Simulation summary

As measured, Fe3Ge (P63/mmc) has a volume of 12.21 Å³/atom (diffraction). D019 Fe₃Ge (P6₃/mmc, no. 194) (spins parallel) was studied in r²SCAN (remark: doubtful), where its atomic volume equals 12 Å3/atom. Within HSE, tetragonal cadmium metaborate (CdB₂O₄) (I4/m, no. 87) (-2.4% uniaxial strain along [001]) is found to have an atomic volume of 10 Å3/atom. tetragonal Re₈V (I4/mmm, no. 139) was studied in LDA, where its atomic volume equals 14 Å3/atom. Within r²SCAN+rVV10, tetragonal Al₃CuCo₂ (P4/mmm, no. 123) (+1.5% biaxial strain in the (100) plane) is found to have an atomic volume of 12 Å3/atom. orthorhombic ZnCu₂Ag₆ (Fmmm, no. 69) was studied in HSE12s, where its atomic volume equals 16 Å3/atom. cubic AuRuSc₂ (Pm-3m, no. 221) was studied in PET-OMAD-S (machine-learned potential), where its atomic volume equals 17 Å3/atom. monoclinic BeSnMg₂Se₄ (C2/m, no. 12) was studied in PET-OMat-S+D3(BJ) (machine-learned potential), where its atomic volume equals 20 Å3/atom. Experiment gives unstrained Cr3Pt (Pm-3n) a volume of 13.03 Å³/atom (diffraction). A15 Cr3Pt (Pm-3n) (+1.5% biaxial strain in the (111) plane) was studied in r²SCAN-L, where its atomic volume equals 13 Å3/atom. Within GGA-PBEsol, Pb2ZrTaO6 (Fm-3m) is found to have an atomic volume of 14 Å3/atom. monoclinic ordered Pd₂Al₁.₅Ga₁.₅ (Pm, no. 6) (Pm order with 61% unlike pairs) was studied in r²SCAN, where its atomic volume equals 16 Å3/atom. monoclinic Ti₂FeSi₂ (C2/m, no. 12) (-2% biaxial strain in the (001) plane) was studied in GGA-PBEsol, where its atomic volume equals 13 Å3/atom. Within MACE-MPA-0 (machine-learned potential), rhombohedral Ge₇Si₆C₃ (R3m, no. 160) (at 12 GPa) is found to have an atomic volume of 16 Å3/atom.